{"compound": "ordered ZnSn0.5Ge0.5N2", "space_group": "I-4", "system": "-0.5% uniaxial strain along [001]", "method": "r²SCAN", "remark": "without LO-TO splitting", "ω_max(Γ) [cm-1]": 721}
{"compound": "ordered InPSTe0.5Se2.5", "space_group": "P1", "method": "GGA-PBEsol", "CBM effective mass [m_e]": 0.86}
{"compound": "rhombohedral bismuth iron oxide", "space_group": "R3c", "system": "-1% biaxial strain in the (0001) plane", "method": "SCAN+rVV10", "maximum local spin moment [μ_B]": 3.953, "strain energy [meV per atom]": 2.924, "average in-plane normal stress (+ tensile, − compressive) [GPa]": -3.383, "lab value": "unstrained BiFeO3 (R3c): ordered moment = 3.8 μB (for Fe, approximate)"}
{"compound": "SrMgO2", "space_group": "P3_121", "method": "rigid-ion Morse (force field)", "mean atomic volume [Å³/atom]": 15.8}
{"compound": "Y3Mg2In", "space_group": "P4/mmm", "method": "GGA-PBEsol", "mean atomic volume [Å³/atom]": 26.2}
{"compound": "HfZr2Se5S", "space_group": "Cm", "method": "r²SCAN+D3(BJ)", "D_calc [g/cm3]": 5.810, "average nearest-neighbor distance ⟨d_NN⟩ [Å]": 2.616, "a-axis lattice constant [Å]": 6.500, "lattice parameter b [Å]": 11.26, "c-axis length [Å]": 6.151, "conventional-cell β [deg]": 90.08}
{"compound": "PdZn7", "space_group": "Fm-3m", "method": "TPSS", "ΔH_f [eV per atom]": -0.17}
{"compound": "SrRhGeSi2", "space_group": "I4mm", "method": "GGA-PBEsol", "mean atomic volume [Å³/atom]": 18.4}
{"compound": "Sr2CuO4", "space_group": "I4/mmm", "method": "PBEsol+D3(BJ)", "average DOS within approximately ±0.2 eV of the Fermi level [states/eV per atom]": 0.599}
{"compound": "ordered In0.8Ga0.2As0.8Sb0.2", "space_group": "R3m", "method": "mTASK", "calculated band gap E_g [eV]": 0.00}
{"compound": "Pt2Ag3Au3", "space_group": "Fmmm", "method": "EAM (force field)", "mean atomic volume [Å³/atom]": 16.1}
{"compound": "Ga5Sb3N6As2", "space_group": "P3m1", "method": "WC", "remark": "doubtful: it includes the strain energy of another functional's geometry", "ΔH_f [eV per atom]": 0.11}
{"compound": "V7Ru", "space_group": "Im-3m", "method": "GGA-PBEsol", "bulk modulus K [GPa]": 220}
{"compound": "Ti3Co2Cu", "space_group": "P-3m1", "method": "GGA-PBEsol", "elastic stiffness constant C13 [GPa]": 132.6, "elastic stiffness constant C33 [GPa]": 255.7, "elastic stiffness constant C44 [GPa]": 43.20, "maximum local spin moment [μ_B]": 0.524, "ν_H": 0.374, "polycrystalline P-wave velocity [km s⁻¹]": 5.874}
{"compound": "SrNiSiGe2", "space_group": "Fmm2", "method": "r²SCAN", "a-axis lattice constant [Å]": 6.121, "lattice parameter b [Å]": 6.125, "c-axis length [Å]": 9.781, "D_calc [g/cm3]": 5.790, "average nearest-neighbor distance ⟨d_NN⟩ [Å]": 2.516, "average distance d_avg from Si to the 4 nearest atoms [Å]": 2.564}
{"compound": "VCrIr3Ni3", "space_group": "P-6m2", "method": "r²SCAN", "remark": "without LO-TO splitting", "ω_max(Γ) [cm-1]": 275}
{"compound": "Sr2Ca2Pb2P2BiSb", "space_group": "Cm", "method": "HSE", "avg. NN distance at the Pb site (4 neighbors) [Å]": 3.034}
{"compound": "NbMo2VSi4", "space_group": "Pmm2", "method": "r²SCAN", "ΔH_f [eV per atom]": -0.23}
{"compound": "Sr4Ag3AuBi4", "space_group": "Cm", "method": "vdW-DF-cx", "calculated band gap E_g [eV]": 0.00}
{"compound": "Sc2S2Te", "space_group": "Immm", "method": "GGA-PBEsol", "bulk modulus K [GPa]": 53}
{"compound": "Pb5Se4Te", "space_group": "R-3m", "system": "-2% biaxial strain in the (0001) plane", "method": "GFN1-xTB (tight binding)", "strain energy [meV per atom]": 5.734, "average in-plane normal stress (+ tensile, − compressive) [GPa]": -1.696}
{"compound": "Ni2VSi3", "space_group": "P-4m2", "method": "r²SCAN", "a-axis lattice constant [Å]": 3.785, "c-axis length [Å]": 5.533, "D_calc [g/cm3]": 5.292, "average nearest-neighbor distance ⟨d_NN⟩ [Å]": 2.337, "average distance d_avg from Ni to the 8 nearest atoms [Å]": 2.344}
{"compound": "Na4OBr2", "space_group": "I4/mmm", "method": "r²SCAN", "mean atomic volume [Å³/atom]": 21.3, "lab value": "volume = 21.77 Å³/atom (diffraction)"}
{"compound": "TaPO5", "space_group": "P4/nmm", "method": "WC", "calculated band gap E_g [eV]": 3.85}